Calculated properties

| Crystal | Symmetry | Case | lab value | Method | Remark | Longitudinal sound speed in the polycrystalline material [km/s] | Transverse wave speed cT in a polycrystalline solid [km/s] | Debye temperature from elastic constants [K] |
|---|---|---|---|---|---|---|---|---|
| AuCu3-type LaPd3 | - | - | - | PET-MAD-S 1.6 (machine-learned potential) | - | 3.989 | 2.062 | 259.9 |
| TiN | Fm-3m | on the lattice of HfN | unstrained TiN (B1, Fm-3m): Debye temperature = 636 K (calorimetric, computed per mole of metal atoms only, low-temperature specific heat) | PET-OMAD-S (machine-learned potential) | - | 7.359 | 4.542 | 663.4 |
| cubic SnTe | - | - | longitudinal speed of sound = 3005 m/s, transverse speed of sound = 1838 m/s, Debye temperature = 130 K (calorimetric, specific heat) | PBEsol | - | 3.673 | 2.171 | 227.7 |
| Pt3Ag | Pm-3m | - | - | MACE-MPA-0 (machine-learned potential) | - | 3.820 | 1.798 | 239.7 |
| RuGe | Pm-3m | at the lattice parameters of RuSi | - | RPBE | - | 6.601 | 3.220 | 460.2 |
| pyrochlore Lu2Sn2O7 | - | - | - | MACE-MPA-0 (machine-learned potential) | - | 6.434 | 3.562 | 508.6 |
| B1 LaP | - | - | - | PBEsol | - | 5.152 | 2.972 | 328.6 |
| CaB6 | Pm-3m | - | Debye temperature = 1085 K | r2SCAN | - | 10.62 | 6.128 | 935.9 |
| L12 Pt3Mn | Pm-3m | - | - | PBE | - | 4.398 | 2.289 | 308.3 |
| K2AgCoF6 | Fm-3m | - | - | PET-OMat-S (machine-learned potential) | - | 4.205 | 1.915 | 258.5 |
| cubic perovskite SrTiO3 | - | - | longitudinal speed of sound = 8.03 km/s (perovskite, isotropic aggregate value), transverse speed of sound = 4.78 km/s (perovskite structure, polycrystal), Debye temperature = 515 K (from heat capacity below 9 K, on a single crystal) | PET-MAD-S 1.6 (machine-learned potential) | - | 8.028 | 4.742 | 684.8 |
| B2 MnZn | - | - | - | SevenNet-0 (machine-learned potential) | not the ground state | 3.724 | 1.698 | 238.5 |
| Pb4Se3S | Pm-3m | - | - | MACE-MPA-0 (machine-learned potential) | - | 3.118 | 1.701 | 182.7 |
| cubic ZrC | - | - | longitudinal speed of sound = 8.24 km/s (298 K), Debye temperature = 690 K (NaCl type, from elastic constants) | SevenNet-0 (machine-learned potential) | - | 8.275 | 4.837 | 676.3 |
| Ta4C3N | Pm-3m | - | - | r2SCAN | - | 6.599 | 3.867 | 573.5 |
| ordered CoAl0.5Ga0.5 | Fm-3m | - | - | PET-OMat-S (machine-learned potential) | - | 6.054 | 3.217 | 470.7 |